According to rev-vdW-DF2, Ga5Al3Te3Se5 (P3m1) has a computed band-gap energy of 0.43 eV.
According to DFT (PBEsol), CdZn2STe2 (C222) has a computed band-gap energy of 0.00 eV.
At the HSE06 hybrid DFT level, Al4In2As3P3 (P3m1) ((0001) biaxial strain, ε = -1.5%) shows a computed band-gap energy of 1.31 eV.
According to HSE06 hybrid DFT, CdHg3Mg4S2Se6 (Cm) (-2% uniaxial strain along [010]) has a computed band-gap energy of 1.16 eV.
At the r2SCAN+D3(BJ) level, NdBr3 (Cmcm) shows a computed band-gap energy of 0.92 eV.
At the revPBE0 level, KAcCl4 (P4/mmm) shows a computed band-gap energy of 6.74 eV.
At the HSE06 hybrid DFT level, Al5PSb4 (R3m) shows a computed band-gap energy of 0.94 eV.
At the mBEEF level, Cr3S4 (R-3) (at a pressure of 8 GPa) shows a computed band-gap energy of 0.00 eV.
According to r2SCAN+rVV10, Sc2SeTe2 (R-3m) ((0001) biaxial strain, ε = +0.8%) has a computed band-gap energy of 0.55 eV.
According to vdW-DF-cx, Pt2TiS2Se4 (P-3m1) ((0001) biaxial strain, ε = +1%) has a computed band-gap energy of 0.00 eV.
At the M06-2X level, GaInS3 (P6_1) ((0001) biaxial strain, ε = +2%) shows a computed band-gap energy of 5.68 eV. As measured, unstrained GaInS3 (P61) has a band gap of 2.73 eV (imaging spectroscopic ellipsometry).
At the HSE06 hybrid DFT level, Fe2TeSeS2 (Pm) (at a pressure of 8 GPa) (remark: doubtful) shows a computed band-gap energy of 0.43 eV.
According to HSE06 hybrid DFT, BaVAs2O8 (C2/m) (+0.5% biaxial strain in the (001) plane) has a computed band-gap energy of 2.79 eV.
According to HSE12s, Ba2CuPd3Zn4 (C222) has a computed band-gap energy of 0.00 eV.
At the HSE06 hybrid DFT level, HgCs2Se2 (C2/m) ((001) biaxial strain, ε = -1.2%) shows a computed band-gap energy of 2.48 eV. Measurements on HgCs2Se2 (Pbam) find an optical gap of 3.0 eV (at an unstated temperature, by diffuse reflectance, on a powder).
At the PBEsol+DMFT level, CrLi2Br5 (Cm) shows a computed band-gap energy of 1.01 eV.
According to mBJ, YCa3NP2 (Immm) (uniaxial strain ∥ [001]: +1.5%, transverse dimensions constant) has a computed band-gap energy of 1.27 eV.
At the DFT (PBEsol) level, Ni3Pt5Co2 (C2/m) (+1.6% biaxial strain in (001), no Poisson relaxation) shows a computed band-gap energy of 0.00 eV.
According to rVV10, dry ice (carbon dioxide) (at a pressure of 8 GPa) has a computed band-gap energy of 7.04 eV.
At the HSE06 hybrid DFT level, CsIBr (C2/m) (C2/m order with 50% unlike pairs) shows a computed band-gap energy of 3.14 eV.
According to HSE06 hybrid DFT, Cd2MgTe3 (C222) (C222 ordered phase, 27% dissimilar pairs) has a computed band-gap energy of 1.51 eV.
At the r2SCAN+rVV10 level, WTi (P4_2/mmc) shows a computed band-gap energy of 0.00 eV.
According to DFT-LDA, IrPd6Fe (P4/mmm) has a computed band-gap energy of 0.00 eV.
According to HISS, Ni2NbTaSi2 (Pmn2_1) (at a pressure of 12 GPa) has a computed band-gap energy of 0.00 eV.